Computed values

| crystal | symmetry | method | remark | result | expt. |
|---|---|---|---|---|---|
| HfMoZrTiO8 | #3 | PBEsol | - | formation energy per atom -2.97 eV atom⁻¹ | - |
| zincblende gallium(III) antimonide | #216 | PBE | without LO-TO splitting | maximum zone-center phonon frequency (no LO-TO splitting) 210 cm^-1 | highest zone-centre phonon = 225.6 cm⁻¹ (zinc blende, Raman scattering) |